According to r2SCAN, LiZrCu4 (space group No. 216) has a volume per atom of 13.8 Å³/atom. At the r²SCAN+rVV10 level, ZnS (space group Pnnm) shows a volume per atom of 20.2 Å³/atom. As measured, ZnS (P63mc) has a volume of 19.81 Å³/atom (diffraction). At the r2SCAN level, Ni7Pt4Te (space group No. 123) shows a volume per atom of 13.0 Å³/atom. According to r2SCAN, Cu2W4O13 (space group No. 2) has a volume per atom of 14.6 Å³/atom. According to r2SCAN, K4W3O10 (space group I4/mmm) has a volume per atom of 13.2 Å³/atom. According to r2SCAN, Ti24Sn12O (space group P-62m) (no spin) has a volume per atom of 18.0 Å³/atom. At the r²SCAN+rVV10 level, Mo4SiTe8 (space group No. 216) shows a volume per atom of 24.7 Å³/atom. At the r2SCAN level, neodymium iridate (Nd2Ir2O7) (space group No. 4) shows a volume per atom of 12.7 Å³/atom.